With rev-vdW-DF2, we obtain for orthorhombic sodium hydrogen selenide (NaHSe) (No. 40) an E_onset (α = 10 μm⁻¹) of 3.831 eV, a reflectance R at λ = 589 nm of 12.30 %, an index of refraction n for 589 nm light of 2.080, an imaginary refractive index (589 nm) of 0.002, an index of refraction n for 193 nm light of 1.778 and an imaginary refractive index (193 nm) of 1.259. With DFT-LDA, we obtain for tetragonal MnKSb (No. 129) a magnetic moment of 0.00 μB per atom. Calculations on monoclinic ZnPbMg2Te4 (No. 6) with DFT-LDA yield a volume of 31.5 Å^3/atom. With mBEEF, we obtain for theta-alumina a mh* (harmonic average over directions) of 4.415 m0. Calculations on tetragonal PtVNb2 (No. 131) ((110)-layered antiferromagnetic order) with DFT (PBEsol) yield a volume of 15.9 Å^3/atom. Calculations on trigonal La2Cs2TeSe3 (No. 156) (under biaxial strain of +2% in the (11-20) plane) with evGW0@r²SCAN yield a calculated band gap of 2.83 eV. Calculations on tetragonal Ga2Ir3Nb (No. 123) (under an applied pressure of 5 GPa) with HSE06 hybrid DFT (remark: doubtful) yield a polycrystalline shear wave velocity of 2.865 km/s and a θD from elastic constants of 394.7 K. With optB88-vdW, we obtain for monoclinic Pb2H6Zn (No. 14) a volume of 16.3 Å^3/atom. With DFT-LDA, we obtain for tetragonal germanium tetrabromide (GeBr4) (No. 121) (under an applied pressure of 3 GPa) (remark: doubtful) a mh* (harmonic average over directions) of 1.325 m0. With GFN1-xTB (tight binding), we obtain for rhombohedral carbon (C) (No. 166) (under uniaxial strain of -1% in the [0001] direction) a volume of 8.5 Å^3/atom. Experiment gives unstrained C (Fd-3m) a volume of 5.67 Å³/atom (323 K, diffraction). With AM05, we obtain for tetragonal PbLi2GeSe4 (No. 121) a bulk modulus B0 of 40 GPa. Calculations on HfZrS2Se2 (P3m1) with HSE06 hybrid DFT (remark: doubtful: it includes the strain energy of another functional's geometry) yield a relative energy vs. Cm ordering of 0.222 meV per atom. With TASK, we obtain for orthorhombic MnMg3O4 (No. 47) a largest single-site spin moment (m_max) of 4.478 Bohr magnetons. With DD-r²SCANH+SOC, we obtain for monoclinic C8H4Cl2O2 (No. 15) a calculated direct band gap of 6.730 eV. Calculations on tetragonal SnAg3Pt4 (No. 139) with r²SCAN+rVV10 yield a volume of 16.2 Å^3/atom. Calculations on tetragonal CaBa3Te4 (No. 123) with DFT (PBEsol) yield an effective mass of electrons of 0.36 m0. With SevenNet-0 (machine-learned potential), we obtain for SrCd4Ge3 (P4/mmm) an E_form of -0.20 eV/atom. Calculations on orthorhombic SnCuNiPd (No. 47) (sheared by +1.2% between the [001] and [010] axes) with optB86b-vdW yield a density of states within about 0.2 eV of the Fermi energy of 0.440 states/eV per atom, a mean Fermi velocity ⟨vF⟩ of 5.815 10⁵ m/s, an energy difference ΔE with respect to the unstrained lattice of 0.311 meV per atom and a τ of 0.610 GPa. Calculations on C5FeO5 (C2/c) (+1.2% biaxial strain in the (100) plane) with HSE06+D3 yield a lattice parameter along the a axis of 11.65 Å, a unit-cell edge length b of 6.826 Å, a c-axis length of 9.417 Å, a theoretical density of 1.830 g/cm3, an avg. NN distance rNN of 1.203 Å and a smallest first-neighbour distance of carbon of 1.141 Å. In the lab, C5FeO5 (C2/c) shows a = 11.71, b = 6.8, c = 9.28 Å (X-ray diffraction, on the paper's own axes). Calculations on tetragonal Fe5CrSi2 (No. 139) with DFT (PBEsol) (remark: doubtful) yield a lowest q = 0 optical phonon frequency ν_opt (minus sign if imaginary) of 200.0 cm-1. With r2SCAN meta-GGA, we obtain for orthorhombic Ga2BaB2O7 (No. 63) ((001) in-plane biaxial strain of -4.5%, no out-of-plane cell relaxation) a calculated direct band gap of 5.101 eV. Calculations on trigonal CrCdKBr6 (No. 149) (under biaxial strain of +0.5% in the (0001) plane) with DD-PBE0 yield a magnetic moment of 0.33 μB per atom. With PBEsol+D3(BJ), we obtain for tetragonal AgLaSbF (No. 129) (under uniaxial strain of -3% in the [001] direction) a density of states within about 0.2 eV of the Fermi energy of 0.035 states/eV per atom. With MACE-MPA-0 (machine-learned potential), we obtain for trigonal Ta2Li2SeO3 (No. 156) a bulk modulus B0 of 128 GPa. Calculations on rhombohedral SnInAu2 (No. 160) with DFT (PBEsol) yield a density of states within about 0.2 eV of the Fermi energy of 0.399 states/eV per atom, a mean Fermi velocity ⟨vF⟩ of 10.10 10⁵ m/s and a relative energy vs. the Pmmn polymorph of 98.54 meV per atom. Calculations on tetragonal Cu4MnS5 (No. 82) with r2SCAN meta-GGA yield a calculated band gap of 0.00 eV. Calculations on monoclinic BaSbAs (No. 11) (+1% [001] uniaxial strain, lateral dimensions fixed) with OFR2 (remark: doubtful) yield a density of states within about 0.2 eV of the Fermi energy of 0.318 states/eV per atom. With r2SCAN meta-GGA, we obtain for 15R-silicon carbide (No. 160) (under uniaxial strain of +0.8% in the [1-100] direction) a mean transverse strain ε_trans of -0.104 %. With HSE06 hybrid DFT, we obtain for tetragonal Au4Ge (No. 87) (cell parameters taken from Au4Sn) a density of states within about 0.2 eV of the Fermi energy of 0.318 states/eV per atom. With HSE06+D3, we obtain for rhombohedral Sc6SnTe10 (No. 166) ((0001) in-plane biaxial strain of +3%, no out-of-plane cell relaxation) a calculated band gap of 0.89 eV. Calculations on monoclinic BiLaRb2S4 (No. 10) (under an applied pressure of 1 GPa) with DFT (PBEsol) yield an effective mass of electrons of 0.39 m0. Calculations on tetragonal TiZrHf6N2 (No. 123) (ordered P4/mmm structure with 33% unlike-atom pairs) with r²SCAN+SOC (remark: doubtful: it includes the strain energy of another functional's geometry) yield a relative energy vs. Fm-3m ordering of -7.885 meV per atom.